{"formula": "Hg(SCN)₂ (mercury(II) thiocyanate)", "sg": "No. 12", "xc": "r2SCAN", "clamped-ion permittivity ε_∞ computed with the r2SCAN functional": 3.59}
{"formula": "ordered KBr₀.₅Cl₂.₅", "sg": "No. 166", "xc": "r2SCAN", "clamped-ion permittivity ε_∞ computed with the r2SCAN functional": 3.33}
{"formula": "Ac₂MgSnO₆", "sg": "No. 148", "xc": "r2SCAN", "clamped-ion permittivity ε_∞ computed with the r2SCAN functional": 4.15}
{"formula": "RhTaO4", "sg": "I41md", "xc": "r2SCAN", "clamped-ion permittivity ε_∞ computed with the r2SCAN functional": 7.59}
{"formula": "SrO₂ (strontium peroxide)", "sg": "No. 62", "xc": "r2SCAN", "clamped-ion permittivity ε_∞ computed with the r2SCAN functional": 3.07}
{"formula": "cinnabar (mercury sulfide)", "xc": "r2SCAN", "clamped-ion permittivity ε_∞ computed with the r2SCAN functional": 7.65, "expt.": "electronic permittivity 8.4 (along c, optical measurement below the gap)"}
{"formula": "Tl₂Ba₃I₈", "sg": "No. 5", "xc": "r2SCAN", "clamped-ion permittivity ε_∞ computed with the r2SCAN functional": 4.32}
{"formula": "TlIBr₂", "sg": "No. 166", "xc": "r2SCAN", "clamped-ion permittivity ε_∞ computed with the r2SCAN functional": 5.49}